AlCuBr4 (I-4, No. 82) / SOGGA / volume 28.3 A^3/atom [expt.: AlCuBr4 (P-42c): volume 29.04 Å³/atom (293 K, diffraction)]
Ga2CuAsS2 (I-4m2, No. 119), uniaxial strain ε = +2% along [100] / r²SCAN / volume 20.1 A^3/atom
RhCu3Sc2Si4 (C222, No. 21) / r²SCAN / volume 14.8 A^3/atom
Mo6V (R-3m, No. 166) / vdW-DF-cx / volume 15.0 A^3/atom
Cu4W (I4/m, No. 87) / vdW-DF3-opt1 / volume 12.3 A^3/atom
L12 SnPt3, +1% (001) biaxial strain / PBEsol / volume 16.2 A^3/atom [expt.: unstrained SnPt3 (Pm-3m): volume 16.00 Å³/atom (diffraction)]
AgIn2AsS2 (I-4m2) / HSE06 / volume 26.1 A^3/atom
Ga2Pd2HfLa (P-3m1, No. 164) / PBEsol / volume 19.6 A^3/atom
Zn4ScCa (Pmmm, No. 47) / HSE06 / volume 19.4 A^3/atom
SnLaCd (P63/mmc, No. 194) / HSE06 / volume 27.7 A^3/atom
SnSi3 (P-4m2), at 0.5 GPa / vdW-DF-C09 / volume 23.7 A^3/atom
WCu3 (Pm-3m) / SCAN / volume 12.7 A^3/atom
NbAlSr2O6 (Fm-3m, No. 225), +1% (111) biaxial strain / PET-OMAD-S (machine-learned potential) / volume 11.9 A^3/atom
Na5BiF8 (C2/m) / r²SCAN / volume 15.6 A^3/atom
Cs3HF2 (P-3m1) / MS0 / volume 29.1 A^3/atom
Nb2TiPtS8 (P3m1, No. 156) / r2SCAN+D3(BJ) / volume 19.3 A^3/atom
ordered Ga0.25Al0.75As0.25Sb0.75 (Amm2, No. 38), at 4 GPa / PBEsol+D3(BJ) / volume 25.2 A^3/atom
CuRh2Pt (I-4m2) / r²SCAN / volume 13.6 A^3/atom
CuSiO3 (R-3, No. 148) / PBEsol / volume 8.9 A^3/atom
GaBr2I (P-1), at 4 GPa / r2SCAN+rVV10 / volume 28.5 A^3/atom
Zr3N4 (C2/m, No. 12) / PET-OMAD-S (machine-learned potential) / volume 13.3 A^3/atom [expt.: Zr3N4 (I-43d): volume 10.94 Å³/atom (diffraction)]
PbTi (Cmcm, No. 63) / LDA / volume 20.8 A^3/atom
ordered Rb0.5K0.5IO3 (Pm, No. 6) / PBEsol / volume 17.5 A^3/atom
InPCl6 (P312, No. 149) / HSE06+D3 / volume 26.3 A^3/atom
HfMnH6 (R-3m, No. 166) / r²SCAN / volume 6.6 A^3/atom
InPt2Sc (P63/mmc, No. 194) / r²SCAN / volume 18.7 A^3/atom
ScKSe2 (P-3m1, No. 164) / optB88-vdW / volume 26.3 A^3/atom
H4NF (P63mc), at 6 GPa / PBEsol / volume 8.1 A^3/atom [expt.: H4NF (P63mc) at ambient pressure: volume 10.17 Å³/atom (diffraction)]
RhIr2Fe (I-4m2, No. 119) / HSE06 / volume 13.6 A^3/atom
MoNi3Zn2 (P4/mmm) / rev-vdW-DF2 / volume 12.2 A^3/atom
Al3TaTi2 (Cmmm, No. 65) / PET-OMat-S (machine-learned potential) / volume 16.4 A^3/atom
ordered Sc0.75Al0.25N (R-3m, No. 166) / PBEsol / volume 10.4 A^3/atom